ZrCo2P2 [I4/mmm] was studied in DFT (r2SCAN), where its cell volume per atom equals 12.7 Å³/atom. Within r2SCAN+rVV10, CrMoIr8 [P4/m] is found to have a cell volume per atom of 14.1 Å³/atom. Within MACE-MPA-0 (machine-learned potential), MgZn7O8 [P3m1] (+3% biaxial strain in the (0001) plane) is found to have a cell volume per atom of 12.7 Å³/atom. NiCu3Al2 [Cmmm] was studied in DFT (LDA), where its cell volume per atom equals 11.7 Å³/atom. Within DFT-PBEsol, Ti6TaAlC4 [P-6m2] is found to have a cell volume per atom of 12.5 Å³/atom. Within r2SCAN-L, PtPd2In [P4/mmm] is found to have a cell volume per atom of 16.4 Å³/atom. Nb4Rh [I4/m] was studied in DFT (r2SCAN), where its cell volume per atom equals 17.1 Å³/atom. TaW2Nb [F-43m] was studied in LAK, where its cell volume per atom equals 17.4 Å³/atom. Within PET-MAD-S 1.6 (machine-learned potential), SrCa5Ga4As8 [C2] is found to have a cell volume per atom of 24.8 Å³/atom. Within PET-OMat-S (machine-learned potential), Pb6SSe5 [C2/m] ((100) biaxial strain, ε = -0.5%) is found to have a cell volume per atom of 29.4 Å³/atom. SrMgPtGe2 [I-4m2] (+0.75% biaxial strain in the (001) plane) was studied in DFT-PBEsol, where its cell volume per atom equals 20.3 Å³/atom. beta-W ((001) biaxial strain, ε = -0.75%) was studied in DFT-PBEsol, where its cell volume per atom equals 15.7 Å³/atom. Measurements on unstrained W (Pm-3n) find a volume of 16.42 Å³/atom (diffraction). ScCuGe [P-62m] was studied in SevenNet-0 (machine-learned potential), where its cell volume per atom equals 16.4 Å³/atom. Within DFT-PBEsol, MgZnSi2Sb3P [P1] (ε_[001] = -0.8%, uniaxial) is found to have a cell volume per atom of 25.8 Å³/atom. Within DFT (LDA), Tl2HSCl [P4mm] is found to have a cell volume per atom of 21.8 Å³/atom. LaNbO4 [I41/amd] was studied in PET-OMat-S (machine-learned potential), where its cell volume per atom equals 16.9 Å³/atom. In experiments on LaNbO4 (C2/c), the volume is 13.85 Å³/atom (diffraction).